First-principles data

With PBE, we obtain for PbK4F6 (R-3c) (compare: mixture) a V_atom (PBE) of 20.98 Å³ per atom and an energy of formation calculated with the PBE functional of -2.575 eV/atom. Calculations on BaO2H2 (C2) (compare: structure) with PBE yield a V_atom (PBE) of 14.34 Å³ per atom and an energy of formation calculated with the PBE functional of -1.782 eV/atom. Experimentally, BaO2H2 (phase not stated) has a formation enthalpy of -944.7 kJ/mol (298 K). Experimentally, BaO2H2 (P21/c) has a volume of 12.35 Å³/atom (10 K, diffraction). With PBE, we obtain for Heusler Cu2ZrAl (Fm-3m) (compare: elements) a V_atom (PBE) of 15.26 Å³ per atom and an energy of formation calculated with the PBE functional of -0.367 eV/atom.